[DFT-r2SCAN] bütschliite K₂CaC₂O₆: lattice parameter along the a axis = 5.396 Å, c = 17.97 Å, mass density = 2.620 g/cm³, average nearest-neighbor distance ⟨dNN⟩ = 1.665 Å; vs measured: a = 5.38, c = 18.12 Å (diffraction), density 2.61 g/cm³ (buetschliite)
[DFT-PBEsol] hcp hafnium [P6₃/mmc, No. 194], under an applied pressure of 1.5 GPa: lattice parameter along the a axis = 3.142 Å, c = 4.975 Å, mass density = 13.94 g/cm³, average nearest-neighbor distance ⟨dNN⟩ = 3.079 Å, min. Hf–1NN distance = 3.079 Å, maximum distance from Hf to its first-shell neighbors = 3.142 Å; vs measured: Hf (hcp, P63/mmc) at ambient pressure: a = 3.2, c = 5.06 Å (293 K); Hf (α, P63/mmc) at ambient pressure: density 13.3 g/cm³
[DFT-PBEsol] Bi2 Ca1 Mg2 [P3̄m1, No. 164], under an applied pressure of 4 GPa: lattice parameter along the a axis = 4.612 Å, c = 7.331 Å, mass density = 6.230 g/cm³, average nearest-neighbor distance ⟨dNN⟩ = 2.911 Å, min. Ca–1NN distance = 3.163 Å, maximum distance from Ca to its first-shell neighbors = 3.163 Å; vs measured: Bi2 Ca1 Mg2 (Al2CaSi2 type, P-3m1) at ambient pressure: density 5.8 g/cm³ (direct density measurement); Bi2 Ca1 Mg2 (P-3m1) at ambient pressure: a = 4.73, c = 7.68 Å (diffraction)
[DFT-PBEsol] AlB2-type ScB2 [P6/mmm]: lattice parameter along the a axis = 3.127 Å, c = 3.483 Å, mass density = 3.749 g/cm³, average nearest-neighbor distance ⟨dNN⟩ = 2.039 Å, min. Sc–1NN distance = 2.508 Å, maximum distance from Sc to its first-shell neighbors = 2.508 Å; vs measured: a = 3.146, c = 3.518 Å (hexagonal), density 3.67 g/cm³ (hexagonal)
[DFT-PBEsol] zinc-blende BeSe [F-43m], at 5 GPa: lattice parameter along the a axis = 5.034 Å, mass density = 4.581 g/cm³, average nearest-neighbor distance ⟨dNN⟩ = 2.180 Å, min. Se–1NN distance = 2.180 Å, maximum distance from Se to its first-shell neighbors = 2.180 Å, volume strain εV = -5.451 %; vs measured: BeSe (sphalerite, F-43m) at ambient pressure: a = 5.139 Å (298 K), density 4.315 g/cm³
[DFT-PBEsol] c-boron arsenide, under an applied pressure of 6 GPa: lattice parameter along the a axis = 4.718 Å, mass density = 5.421 g/cm³, average nearest-neighbor distance ⟨dNN⟩ = 2.043 Å, min. B–1NN distance = 2.043 Å, maximum distance from B to its first-shell neighbors = 2.043 Å, volume strain εV = -3.849 %; vs measured: BAs (F-43m) at ambient pressure: density 5.22 g/cm³; BAs (zincblende, F-43m) at ambient pressure: a = 4.783 Å (single crystal)
[DFT-PBEsol] Ag [Fm-3m], at 3 GPa: lattice parameter along the a axis = 4.023 Å, mass density = 11.01 g/cm³, average nearest-neighbor distance ⟨dNN⟩ = 2.845 Å, min. Ag–1NN distance = 2.845 Å, maximum distance from Ag to its first-shell neighbors = 2.845 Å, volume strain εV = -2.329 %; vs measured: Ag (Fm-3m) at ambient pressure: density 10.5 g/cm³ (bulk); Ag (fcc, Fm-3m): a = 4.09 Å (in calcined multiphase oxide composite powder, XRD Rietveld refinement)
[DFT-PBEsol] Al2 Pt1 Rh1 [P4/mmm, No. 123]: lattice parameter along the a axis = 3.094 Å, c = 5.744 Å, mass density = 10.63 g/cm³, average nearest-neighbor distance ⟨dNN⟩ = 2.607 Å
[DFT-r2SCAN] Sc1 Se2 Tl1 [R3̄m, No. 166]: lattice parameter along the a axis = 3.962 Å, c = 23.13 Å, mass density = 6.451 g/cm³, average nearest-neighbor distance ⟨dNN⟩ = 2.872 Å; vs measured: a = 3.937, c = 23.194 Å (powder)
[DFT-PBEsol] C1 In1 Ti2 [P6₃/mmc, No. 194], under an applied pressure of 5 GPa: lattice parameter along the a axis = 3.076 Å, c = 13.85 Å, mass density = 6.512 g/cm³, average nearest-neighbor distance ⟨dNN⟩ = 2.306 Å, min. In–1NN distance = 2.954 Å, maximum distance from In to its first-shell neighbors = 3.076 Å; vs measured: C1 In1 Ti2 (MAX phase, P63/mmc) at ambient pressure: a = 3.13, c = 14.06 Å; C1 In1 Ti2 (P63/mmc) at ambient pressure: density 6.19 g/cm³ (X-ray diffraction)
[DFT-r2SCAN] cubic trivanadium silicide, under an applied pressure of 3 GPa: lattice parameter along the a axis = 4.655 Å, mass density = 5.955 g/cm³, average nearest-neighbor distance ⟨dNN⟩ = 2.396 Å, min. V–1NN distance = 2.328 Å, maximum distance from V to its first-shell neighbors = 2.851 Å, volume strain εV = -1.419 %; vs measured: V3Si (A15, Cr3Si type, Pm-3n) at ambient pressure: a = 4.71 Å; V3Si (cubic, Pm-3n) at ambient pressure: density 5.74 g/cm³ (theoretical density)
[DFT-PBEsol] Ti2AlC MAX phase [P63/mmc], at 5 GPa: lattice parameter along the a axis = 3.007 Å, c = 13.47 Å, mass density = 4.241 g/cm³, average nearest-neighbor distance ⟨dNN⟩ = 2.263 Å, min. Ti–1NN distance = 2.075 Å, maximum distance from Ti to its first-shell neighbors = 2.075 Å; vs measured: Ti2AlC (211 MAX phase, P63/mmc) at ambient pressure: density 4.1 g/cm³; Ti2AlC (P63/mmc) at ambient pressure: a = 3.04, c = 13.6 Å (powder, XRD)
[DFT-r2SCAN] β-sodium azide, under an applied pressure of 7.5 GPa: lattice parameter along the a axis = 3.287 Å, c = 15.21 Å, mass density = 2.277 g/cm³, average nearest-neighbor distance ⟨dNN⟩ = 1.464 Å, min. N–1NN distance = 1.173 Å, maximum distance from N to its first-shell neighbors = 1.173 Å; vs measured: NaN3 (F5_1 type, R-3m) at ambient pressure: a = 3.64, c = 15.2 Å; NaN3 (hexagonal, R-3m) at ambient pressure: density 1.846 g/cm³ (293 K)
[DFT-PBEsol] AlB2-type NbB2 [P6/mmm]: lattice parameter along the a axis = 3.096 Å, c = 3.287 Å, mass density = 6.968 g/cm³, average nearest-neighbor distance ⟨dNN⟩ = 2.001 Å, min. Nb–1NN distance = 2.428 Å, maximum distance from Nb to its first-shell neighbors = 2.428 Å; vs measured: a = 3.09, c = 3.3 Å (hexagonal), density 6.97 g/cm³ (hexagonal)
[DFT-PBEsol] MoSi2-type TaNi₂: lattice parameter along the a axis = 3.135 Å, c = 7.796 Å, mass density = 12.93 g/cm³, average nearest-neighbor distance ⟨dNN⟩ = 2.569 Å; vs measured: a = 3.16, c = 7.95 Å (diffraction)
[DFT-PBEsol] ordered InP₀.₅Sb₀.₅ [R3̄m, No. 166]: lattice parameter along the a axis = 3.937 Å, c = 21.27 Å, mass density = 6.671 g/cm³, average nearest-neighbor distance ⟨dNN⟩ = 2.809 Å
[DFT-PBEsol] fergusonite lanthanum niobate, under an applied pressure of 4 GPa: lattice parameter along the a axis = 7.162 Å, length of lattice vector b = 11.24 Å, c = 5.105 Å, mass density = 6.222 g/cm³, average nearest-neighbor distance ⟨dNN⟩ = 1.969 Å, min. La–1NN distance = 2.401 Å; vs measured: LaNbO4 (C2/c): a = 7.358, b = 11.538, c = 5.213 Å (single crystal, single-crystal X-ray diffraction, on the paper's own axes); LaNbO4 (monoclinic, C2/c) at ambient pressure: density 5.906 g/cm³ (powder, X-ray density, XRD unit cell)
[DFT-PBEsol] B2 LaCd, under an applied pressure of 1 GPa: lattice parameter along the a axis = 3.835 Å, mass density = 7.400 g/cm³, average nearest-neighbor distance ⟨dNN⟩ = 3.321 Å, min. La–1NN distance = 3.321 Å, maximum distance from La to its first-shell neighbors = 3.321 Å, volume strain εV = -1.901 %; vs measured: LaCd (B2 (CsCl type), Pm-3m) at ambient pressure: a = 3.9 Å
[DFT-PBEsol] Ba2NH [R-3m], -1% biaxial strain in the (0001) plane: lattice parameter along the a axis = 3.928 Å, c = 20.59 Å, mass density = 5.246 g/cm³, average nearest-neighbor distance ⟨dNN⟩ = 2.786 Å, min. N–1NN distance = 2.724 Å, maximum distance from N to its first-shell neighbors = 2.724 Å; vs measured: unstrained Ba2NH (R-3m): a = 4.026, c = 20.493 Å (293 K, diffraction)
[DFT-PBEsol] cubic strontium fluoride [Fm3̄m, No. 225], under an applied pressure of 15 GPa: lattice parameter along the a axis = 5.478 Å, mass density = 5.074 g/cm³, average nearest-neighbor distance ⟨dNN⟩ = 2.372 Å, min. F–1NN distance = 2.372 Å, maximum distance from F to its first-shell neighbors = 2.372 Å, volume strain εV = -13.55 %; vs measured: SrF2 (Fm-3m) at ambient pressure: a = 5.8 Å (300 K); SrF2 (fluorite, Fm-3m) at ambient pressure: density 4.24 g/cm³
[DFT-PBEsol] macedonite (PTO), under an applied pressure of 15 GPa: lattice parameter along the a axis = 3.825 Å, c = 3.861 Å, mass density = 8.909 g/cm³, average nearest-neighbor distance ⟨dNN⟩ = 2.016 Å, min. O–1NN distance = 1.832 Å, maximum distance from O to its first-shell neighbors = 1.918 Å; vs measured: PbTiO3 (P4mm) at ambient pressure: density 7.9 g/cm³ (single crystal); PbTiO3 (tetragonal, P4mm) at ambient pressure: a = 3.905, c = 4.152 Å (298 K)
[DFT-PBEsol] rock salt sodium bromide [Fm3̄m, No. 225]: lattice parameter along the a axis = 5.916 Å, mass density = 3.301 g/cm³, average nearest-neighbor distance ⟨dNN⟩ = 2.958 Å, min. Br–1NN distance = 2.958 Å, maximum distance from Br to its first-shell neighbors = 2.958 Å; vs measured: a = 5.973 Å (cubic, 298 K, asymmetric X-ray film method), density 3.2 g/cm³ (NaCl structure)
[DFT-PBEsol] Cs2AgBiCl6 double perovskite [Fm-3m]: lattice parameter along the a axis = 10.67 Å, mass density = 4.344 g/cm³, average nearest-neighbor distance ⟨dNN⟩ = 2.873 Å; vs measured: a = 10.777 Å (double perovskite)
[DFT-PBEsol] alpha-NiS [P63/mmc], at 15 GPa: lattice parameter along the a axis = 3.319 Å, c = 4.939 Å, mass density = 6.396 g/cm³, average nearest-neighbor distance ⟨dNN⟩ = 2.280 Å, min. S–1NN distance = 2.280 Å, maximum distance from S to its first-shell neighbors = 2.280 Å; vs measured: NiS (NiAs type, P63/mmc) at ambient pressure: density 5.5 g/cm³; NiS (β, hexagonal, P63/mmc) at ambient pressure: a = 9.62 Å
[DFT-PBEsol] ordered In₀.₅Al₀.₅N [P3m1, No. 156], ε_biax = -0.8% in the (0001) plane: lattice parameter along the a axis = 3.281 Å, c = 5.479 Å, mass density = 5.522 g/cm³, average nearest-neighbor distance ⟨dNN⟩ = 1.949 Å, min. In–1NN distance = 2.091 Å, maximum distance from In to its first-shell neighbors = 2.174 Å
[DFT-r2SCAN] In2NAs [P-4m2]: lattice parameter along the a axis = 3.928 Å, c = 5.537 Å, mass density = 6.194 g/cm³, average nearest-neighbor distance ⟨dNN⟩ = 2.334 Å
[DFT-PBEsol] 1T-palladium ditelluride: lattice parameter along the a axis = 4.041 Å, c = 5.065 Å, mass density = 8.384 g/cm³, average nearest-neighbor distance ⟨dNN⟩ = 2.697 Å, min. Te–1NN distance = 2.697 Å, maximum distance from Te to its first-shell neighbors = 2.697 Å; vs measured: a = 4.036, c = 5.13 Å (CdI2 type, polycrystal), density 8.3 g/cm³ (Cd(OH)2 (C6) type, single crystal, X-ray density)
[DFT-PBEsol] lithium zinc phosphide [F4̄3m, No. 216], under an applied pressure of 8 GPa: lattice parameter along the a axis = 5.501 Å, mass density = 4.122 g/cm³, average nearest-neighbor distance ⟨dNN⟩ = 2.382 Å, min. Zn–1NN distance = 2.382 Å, maximum distance from Zn to its first-shell neighbors = 2.382 Å, volume strain εV = -8.855 %; vs measured: LiZnP (MgAgAs type, F-43m) at ambient pressure: a = 5.755 Å
[DFT-r2SCAN] Ga2 Y1 [P6/mmm, No. 191]: lattice parameter along the a axis = 4.173 Å, c = 4.144 Å, mass density = 6.069 g/cm³, average nearest-neighbor distance ⟨dNN⟩ = 2.665 Å, min. Ga–1NN distance = 2.409 Å, maximum distance from Ga to its first-shell neighbors = 2.409 Å; vs measured: a = 4.197, c = 4.094 Å (polycrystal, powder X-ray diffraction)
[DFT-PBEsol] Cr [Im-3m], at 4 GPa: lattice parameter along the a axis = 2.799 Å, mass density = 7.872 g/cm³, average nearest-neighbor distance ⟨dNN⟩ = 2.424 Å, min. Cr–1NN distance = 2.424 Å, maximum distance from Cr to its first-shell neighbors = 2.424 Å, volume strain εV = -1.365 %; vs measured: Cr (Im-3m) at ambient pressure: a = 2.88 Å, density 7.19 g/cm³ (at STP)
[DFT-r2SCAN] K2NiF4-type Cs2CdCl4 [I4/mmm]: lattice parameter along the a axis = 5.288 Å, c = 17.00 Å, mass density = 3.634 g/cm³, average nearest-neighbor distance ⟨dNN⟩ = 2.869 Å; vs measured: a = 5.26, c = 16.88 Å (diffraction)
[DFT-PBEsol] Ti2CuAl [P4/mmm]: lattice parameter along the a axis = 2.798 Å, c = 7.520 Å, mass density = 5.253 g/cm³, average nearest-neighbor distance ⟨dNN⟩ = 2.696 Å